## Fe<sub>3</sub>Co<sub>3</sub>Ni<sub>2</sub> (P4mm), cell parameters taken from Fe<sub>3</sub>Co<sub>3</sub>Pt<sub>2</sub>
r²SCAN results
magnetization M: 2.01 μB per atom

## Mn<sub>2</sub>PtPdNi<sub>2</sub> (P4/mmm)
PBEsol results
magnetization M: 1.51 μB per atom

## CoPdNi<sub>4</sub> (C2/m), -1.5% strain applied along the [100] axis
HSE06 results
remark: doubtful: the cells may be in different spin or electronic states, so their differences needn't come from the stated change
magnetization M: 0.92 μB per atom

## Ni3Ag2PtCu9 (Cm)
HISS results
magnetization M: 0.19 μB per atom

## Fe<sub>3</sub>Sn (P6<sub>3</sub>/mmc)
HSE06 results
magnetization M: 2.18 μB per atom
lab value: net moment = 1.7 μB/atom (at 2 K, by SQUID magnetometry, on a single crystal)

## UCoGa (P-62m), +2.4% biaxial strain in the (0001) plane, other dimensions held
TM results
magnetization M: 0.48 μB per atom
lab value: unstrained UCoGa (P-62m): saturation moment per atom = 0.1867 μB (1.8 K, spontaneous magnetisation along c)

## LaMnAl (Imma)
BEEF-vdW results
magnetization M: 0.00 μB per atom

## HfVSnS6 (P3m1), spins ferromagnetic
mTASK results
magnetization M: 0.11 μB per atom